r²SCAN+rVV10 predicts that YAu₃S₃ [P2/c, #13] has a magnetic moment of 0.0 μB/atom.
r²SCAN+rVV10 predicts that In₂SiTe₅ [Imm2, #44] has a magnetic moment of 0.0 μB/atom.
harmonic phonons (r²SCAN+U, with PBEsol+U's Born charges) predicts that Lu2NiMnO6 [P21/c] has a softest zone-centre optic mode frequency (r²SCAN+U, negative when imaginary) of 77 cm⁻¹, a highest Γ-point phonon frequency without LO-TO splitting (r2SCAN+U) of 647 cm⁻¹, a r2SCAN+U frequency of the lowest cell-doubling zone-boundary phonon (imaginary modes listed as negative) of 63 cm⁻¹, a r2SCAN+U most negative phonon frequency (0 if no imaginary modes) of 0 cm⁻¹, a phonon ω_max (r2SCAN+U) of 673 cm⁻¹ and a centroid of the r2SCAN+U phonon DOS of 353 cm⁻¹.
r²SCAN+U+rVV10 gives Co5TeO8 [R-3m] a mean atomic volume of 11 Å^3/atom.
DFT (r2SCAN) predicts that Co₄Ni₃Pd [P4/mmm, #123] has a bulk modulus of 213 GPa.
Experiment gives CuSe (P63/mmc) a formation enthalpy of -39.6 kJ/mol (at 298 K, by calorimetry). r²SCAN+rVV10 predicts that CuSe [Pmmn] (no spin) has a formation energy of -0.1 eV/atom.
DFT (r2SCAN) gives Mg19SiN10Te2 [P63/mmc] a mass density of 3.11 g/cc and a cohesive energy (E_coh) of 3.54 eV/atom.
r²SCAN+DMFT at 600 K with a fixed double counting gives CoSe₂ [P3̄m1, #164] (double counting: fixed, bands: r2scan, kelvin: 600) a magnetic-ion PDOS normalized to the total DOS at the poorer DMFT gap edge (0 when the gap is absent or determined by a wide band) of 0.00 %.
DFT (r2SCAN) predicts that YMo2N5 [Pmmn] has a lowest optical phonon frequency at Γ of -163 cm⁻¹ and a highest zone-centre vibrational wavenumber excluding the longitudinal-optical (LO) shift of 982 cm⁻¹.
r²SCAN+rVV10 predicts that IrWO₅ [Pmmm, #47] (remark: the magnetic order is undecided) has a maximum local magnetic moment of 0.13 Bohr magnetons, a saturation magnetic polarisation Js of 0.04 T, an absolute value of the spin polarization at EF of 5 % and an energy advantage of parallel spin alignment over the best alternative arrangement of -3 meV per magnetic atom.
In the lab, MnCr2O4 (Fd-3m) shows a band gap of 2.5 eV (single crystal, 10 K, optical conductivity onset from reflectivity). hybrid DFT (HSE06) predicts that MnCr₂O₄ [Fd3̄m, #227] has a theoretical direct band gap of 4.19 eV.
r²SCAN+rVV10 predicts that RuV2O7 [Imma] has a maximum local magnetic moment of 0.67 Bohr magnetons, a saturation magnetic polarisation Js of 0.00 T and an energy advantage of parallel spin alignment over the best alternative arrangement of -94 meV per magnetic atom.
When LiMnP (P4/nmm) is measured, the density is 3.05 g/cm³ (LiMnP type, measured density). hybrid DFT (HSE06) predicts that LiMnP [P4/nmm, #129] has a theoretical direct band gap of 2.00 eV and a mass density of 3.02 g/cc.
DFT (r2SCAN) predicts that ZrCo₃Ge₃ [C2/m, #12] has a theoretical band gap of 0.0 eV.
DFT (r2SCAN) gives V2GaSn [P4/mmm] a mass density of 7.23 g/cc, an E_compound − E_competing phases of 141 meV atom⁻¹, a cohesive energy (E_coh) of 3.93 eV/atom and a density of states at the Fermi level of 0.50 per eV per atom.
DFT (r2SCAN) predicts that TiV₂In [Fm3̄m, #225] has a mass density of 6.47 g/cc, an E_compound − E_competing phases of 37 meV atom⁻¹, a cohesive energy (E_coh) of 4.20 eV/atom and a density of states at the Fermi level of 1.49 per eV per atom.
r²SCAN+rVV10 gives AlSnAsO4 [P21/c] a mass density of 4.25 g/cc, an E_compound − E_competing phases of 182 meV atom⁻¹ and a cohesive energy (E_coh) of 5.11 eV/atom.
PET-MAD, harmonic, on a structure that the potential relaxed and DFT didn't gives Mg₃O₂(SeO₃) [P1̄, #2] a lowest zone-center optical phonon frequency (MLIP, imaginary shown as negative) of 25 cm⁻¹, a maximum phonon frequency at Γ from a machine-learned interatomic potential (no NAC) of 794 cm⁻¹, a lowest phonon frequency at cell-doubling wavevectors from a machine-learning potential (negative if imaginary) of 12 cm⁻¹, a wavenumber of the largest imaginary mode from a machine-learned force field (written as negative, 0 if absent) of 0 cm⁻¹, a highest phonon wavenumber calculated with a machine-learning force field of 823 cm⁻¹ and a mean phonon frequency ⟨ω⟩ (MLIP) of 382 cm⁻¹.
DFT (r2SCAN) gives Al₂Hf₃N₅ [P3m1, #156] (remark: the magnetic order is undecided) a maximum local magnetic moment of 0.09 Bohr magnetons, a saturation magnetic polarisation Js of 0.00 T, an absolute value of the spin polarization at EF of 20 % and an energy advantage of parallel spin alignment over the best alternative arrangement of 3 meV per magnetic atom.
DFT (r2SCAN) gives FeSiB [C2/m, #12] a mean atomic volume of 10 Å^3/atom.
r²SCAN+rVV10 gives ErZrSbO₅ [Pbcn, #60] (no spin) a mean atomic volume of 14 Å^3/atom.
hybrid DFT (HSE06) predicts that Cs₆MgSc₄TiS₁₂ [P2/m, #10] has a theoretical band gap of 2.1 eV.
DFT (r2SCAN) predicts that NaSrNi2Ti8N12 [C2/m] has a modulus of rigidity (G) of 84 GPa and an elastic modulus of 222 GPa.
r²SCAN+rVV10 gives SbAsTe₃ [C2/m, #12] a mass density of 6.19 g/cc and a cohesive energy (E_coh) of 2.74 eV/atom.
DFT (r2SCAN) predicts that Nb₃N [P2₁/m, #11] has a magnetic moment of 0.0 μB/atom.
DFT (r2SCAN) predicts that Fe₂OsAl [P4/nmm, #129] has a bulk modulus of 193 GPa.
DFT (r2SCAN) predicts that Hf₃Si₅ [Cmcm, #63] has a mass density of 8.56 g/cc, an E_compound − E_competing phases of 10 meV atom⁻¹, a cohesive energy (E_coh) of 5.94 eV/atom and a density of states at the Fermi level of 0.26 per eV per atom.
r²SCAN+rVV10 predicts that Y₂SbO₅ [P1̄, #2] has a magnetic moment of 0.0 μB/atom.
DFT (r2SCAN) predicts that YMn₄Sn [F4̄3m, #216] has a mean atomic volume of 18 Å^3/atom.
DFT (r2SCAN) gives ordered Mg₀.₂₅Zn₀.₇₅Se [P4̄3m, #215] a mean atomic volume of 24 Å^3/atom.
r²SCAN+DMFT at 600 K with a fixed double counting gives ScCoNiSn [F4̄3m, #216] (double counting: fixed, bands: r2scan, kelvin: 600) a magnetic-ion PDOS normalized to the total DOS at the poorer DMFT gap edge (0 when the gap is absent or determined by a wide band) of 0.00 %.
r²SCAN+rVV10 gives CdBiAs [I2₁2₁2₁, #24] a modulus of rigidity (G) of 18 GPa and an elastic modulus of 46 GPa.